Crystal & Symmetry & Case & Functional & Remark & Vacuum work function [eV] & observed \\
\hline
CoPI & Pca2$_{1}$, no. 29 & sheet, layer number N = 1 & LDA & - & 5.09 & - \\
bcc Fe & Im-3m & (001) surface, 15.6 Å film & PBE & - & 3.88 & work function = 4.68 eV (bcc, single crystal, (001) face) \\
Mg4Ni3 & C2/m & (110) surface, 11.4 Å film & r²SCAN & - & 3.62 & - \\
LiOsO3 & R-3c & (11-20) surface, 5.1 Å film & r2SCAN+rVV10 & - & 5.12 & - \\
fluorite-type cobalt disilicide(111) slab & - & 18.4 Å thick film & revPBE & - & 4.95 & CoSi2 (Fm-3m): work function = 4.4 eV \\
Cu$_{3}$Sn(0001) slab & P6$_{3}$/mmc, no. 194 & 8.5 Å thick film & PBE & - & 4.48 & - \\
Zn$_{2}$C(001) slab & P4$_{2}$/mnm, no. 136 & 8.2 Å thick film & PBEsol & - & 4.61 & - \\
C54-titanium disilicide(010) slab & - & 8.3 Å thick film & PBE & - & 4.51 & TiSi2 (Fddd): work function = 4.1 eV \\
PtAl(101) slab & P4/mmm, no. 123 & 12.8 Å thick film & PBE & - & 4.85 & - \\
ZrTiN2 & Pmmn & (100) surface, 4.6 Å film & revPBE & - & 2.70 & - \\
LaB$_{6}$ (lanthanum hexaboride) & Pm-3m, no. 221 & (110) slab, 8.8 Å thick film & PBEsol & - & 5.05 & work function = 2.5 eV (single crystal, (110) face) \\
PtNiGeSi(010) slab & Pmc2$_{1}$, no. 26 & 6.0 Å thick film & r²SCAN & - & 4.78 & - \\
Ti$_{2}$AuCu(110) slab & P4mm, no. 99 & 9.0 Å thick film & PBEsol & - & 4.50 & - \\
PdPb$_{2}$(101) slab & I4/mcm, no. 140 & 4.5 Å thick film & PBE & - & 4.02 & - \\
ordered PtSe$_{1.25}$S$_{0.25}$Te$_{0.5}$ & - & sheet & LDA & doubtful & 4.77 & - \\
TaS$_{2}$ (tantalum disulfide) & R-3m, no. 166 & sheet, 3 layers thick & MS2 & - & 5.20 & TaS2 (P63/mmc): work function = 5.6 eV \\
delafossite PdCoO$_{2}$(11-20) slab & R-3m, no. 166 & 4.2 Å thick film & PBE & - & 4.51 & PdCoO2 (R-3m): work function = 7.8 eV (single crystal, (0001) face, scanning tunnelling microscopy) \\
ε-dititanium nitride(001) slab & - & 7.5 Å thick film & PBE & - & 2.89 & - \\
1T-titanium ditelluride & - & sheet, 3 layers thick & rev-vdW-DF2 & - & 5.07 & TiTe2 (1T-CdI2 type, P-3m1): work function = 5.5 eV ((001) face, very-low-energy electron diffraction) \\
TiPtSi & Pnma & (010) surface, 9.4 Å film & r2SCAN+SOC & - & 4.75 & - \\
Au₂MnBa(110) slab & P4/mmm & 4.9 Å slab & RPBE & - & 2.47 & - \\
Re (rhenium) & P6$_{3}$/mmc, no. 194 & (0001) slab, 11.2 Å thick film & PBE & - & 5.07 & Re (hcp, P63/mmc): work function = 5.5 eV ((0001) face, highest reported value) \\
ordered Zr$_{0.5}$Ti$_{0.5}$Si(010) slab & Pmn2$_{1}$, no. 31 & 20.1 Å thick film & PBEsol & - & 2.66 & - \\
1T-titanium diselenide & P-3m1, no. 164 & sheet, 5 layers thick & PBE+D3(BJ) & - & 5.33 & - \\